orthorhombic Ru₃NiCuAl₃ [Amm2, orthorhombic]
functional: MACE-MPA-0 (machine-learned potential)
remark: without LO-TO splitting
maximum zone-center phonon frequency (no LO-TO splitting): 333 cm^-1

GeSi3 [Fmm2], -1% uniaxial strain along [001]
functional: SevenNet-l3i5 (machine-learned potential)
remark: without LO-TO splitting
maximum zone-center phonon frequency (no LO-TO splitting): 431 cm^-1
experimental value: Si0.75Ge0.25 (diamond-type random alloy, Fd-3m): highest zone-centre phonon 502 cm⁻¹ (film, 300 K, Raman scattering)

monoclinic HfNb₅N₆ [C2/m, monoclinic]
functional: MACE-MPA-0 (machine-learned potential)
remark: without LO-TO splitting
maximum zone-center phonon frequency (no LO-TO splitting): 587 cm^-1

tetragonal Ta₂In₃ [P4/m, tetragonal]
functional: PET-OMat-S (machine-learned potential)
remark: without LO-TO splitting
maximum zone-center phonon frequency (no LO-TO splitting): 171 cm^-1

wurtzite cadmium(II) selenide [P6₃mc, hexagonal], +1.5% biaxial strain parallel to (0001)
functional: Stillinger-Weber (force field)
remark: without LO-TO splitting
maximum zone-center phonon frequency (no LO-TO splitting): 255 cm^-1

rhombohedral ScInBi₂O₆ [R3, rhombohedral]
functional: MACE-MPA-0 (machine-learned potential)
remark: without LO-TO splitting
maximum zone-center phonon frequency (no LO-TO splitting): 576 cm^-1

trigonal Zr₈Mo₄CN₃ [P-3m1, trigonal]
functional: PET-OMAD-S (machine-learned potential)
remark: without LO-TO splitting
maximum zone-center phonon frequency (no LO-TO splitting): 549 cm^-1

hexagonal Cu₅Al₃ [P-6m2, hexagonal]
functional: SevenNet-l3i5 (machine-learned potential)
remark: without LO-TO splitting
maximum zone-center phonon frequency (no LO-TO splitting): 372 cm^-1